We ran PBEsol on the Y₈Zn₂In (110) surface (C2/m) (14.4 Å thin film) and found that its calculated band gap is 0.00 eV. When the Sr₂La₄Sn₃O₂ (101) surface (I4/mmm) (9.7 Å thin film) is calculated with r2SCAN (remark: doubtful: the gap is so narrow that the bands may be crossed or inverted), the calculated band gap is 0.13 eV. We ran r2SCAN on the Li₂O (110) surface (P4₂/mnm) (12.1 Å thin film) and found that its calculated band gap is 2.47 eV. In experiments on bulk Li2O (Fm-3m), the band gap is 8.0 eV. We ran HSEsol on CaAgBi (P6₃mc) (remark: doubtful: the gap is so narrow that the bands may be crossed or inverted) and found that its calculated band gap is 0.12 eV. When a (101̄1) slab of Cr₂Pd₂C (film thickness ~7 Å, plane indexed on the ordered lattice, Fe replacing the outermost Cr atoms) is calculated with PBEsol+DMFT, the calculated band gap is 0.00 eV. We ran r2SCAN on the PbClBr (110) surface (Pnma) (7.8 Å thin film) and found that its calculated band gap is 3.75 eV. We ran TM on Mg₂CdZnSe₄ (I4̄2m) and found that its calculated band gap is 1.88 eV. When the MgAg₂SiSSe₃ (010) surface (Cm) (16.2 Å thin film) is calculated with r2SCAN, the calculated band gap is 1.76 eV. We ran GW (G₀W₀@r2SCAN) on Ag2PdO2 (C2/m) and found that its calculated band gap is 0.93 eV. We ran PBEsol+DMFT on the CrIrGa₂ (110) surface (Fm3̄m) (6.4 Å thin film) and found that its calculated band gap is 0.00 eV. We ran WC on BeCd₂HgTe₄ (I4̄2m) and found that its calculated band gap is 0.63 eV. When HfRuPdGa (I4̄m2) is calculated with optB88-vdW, the calculated band gap is 0.00 eV. When tolovkite (IrSbS) (P2₁3) is calculated with revTPSS, the calculated band gap is 1.44 eV. When a sheet of HfSSe (C2/m) (1 layer) is calculated with HSE06+D3(BJ), the calculated band gap is 1.43 eV. When V2CrS6 (C2/m) is calculated with HSE06+D3(BJ), the calculated band gap is 0.00 eV. When the CrPt₅ (110) surface (P4/mmm) (7.7 Å thin film) is calculated with HSE06, the calculated band gap is 0.00 eV. We ran HISS+SOC on the (100) surface of Hg5S3Se2 (C2) (18.9 Å film) and found that its calculated band gap is 1.32 eV. When a (101̄1) slab of MgB₂ (film thickness ~11 Å) is calculated with HSE06, the calculated band gap is 0.00 eV. We ran HSE06 on a (001) film of NiCu3 (about 13 Å thick ({10-10} on the underlying hexagonal axes), with Ag for the outermost Cu) and found that its calculated band gap is 0.00 eV. When Y₂SiGeO₇ (P4₃) is calculated with DD-RSH-CAM, the calculated band gap is 8.28 eV. We ran rev-vdW-DF2 on a (10-10) film of BaO (about 8 Å thick, with Sr for the outermost Ba) and found that its calculated band gap is 1.44 eV. When the quaternary Heusler CrFeCoGe (110) surface (F4̄3m) (4.0 Å thin film) is calculated with HSE06, the calculated band gap is 0.00 eV. When CsAgTeCl₆ (P312) is calculated with HSE06, the calculated band gap is 3.74 eV. When the Na₂Li₂SrP₂ (112̄0) surface (R3̄m) (4.4 Å thin film) is calculated with r2SCAN+D3(BJ)-ATM, the calculated band gap is 0.83 eV.